Computed values

Formula; Space group; Case; Functional; Remark; Result; observed
CuBTeSe; Cc; -; PBEsol+U; without LO-TO splitting; top optical phonon 565 cm-1; -
Hf3ZrCN3; I4mm; -; TPSS; -; density of states within about 0.2 eV of the Fermi level 0.263 states/eV per atom; -
YScCSe; P63mc; -; r²SCAN; -; energy of formation -1.41 eV/atom; -
Ta₂O₅; Cmmm; +1.5% shear deformation between [001] and [100]; GGA-PBEsol; without LO-TO splitting; top optical phonon 855 cm-1; -
zinc-blende ZnSe; F-43m; +2.25% uniaxial strain along [110]; GGA-PBEsol; -; "energy relative to the unstrained cell 2.691 meV/atom; uniaxial stress, positive in tension 1.705 GPa"; -
Sr₄N₂HI; R-3m; -; GGA-PBEsol; -; volume 22.6 Å³/atom; -
CoAsS₄; C2/m; -; rVV10; -; lowest optical phonon at the zone centre (negative if imaginary) 134.0 cm⁻¹; -
WRu2Ge; P4/mmm; -; r2SCAN+D3(BJ)-ATM+SOC; -; volume 14.0 Å³/atom; -
gamma-GaSe; R3m; +2% uniaxial strain along [1-100]; DD-r2SCANH; -; computed band gap 1.98 eV; unstrained GaSe (R3m): band gap = 2.0 eV
IrSb₃; Im-3; (111) biaxial strain, ε = -0.8%; r²SCAN; without LO-TO splitting; top optical phonon 215 cm-1; -
Zn5S2Te3; I-4m2; -; HSE; -; computed band gap 2.14 eV; -
ZnGa₂SiN₄; I-42m; same cell size and shape as ZnGa₂GeN₄; GW (G0W0 from HSE06); -; computed smallest direct gap 4.078 eV; -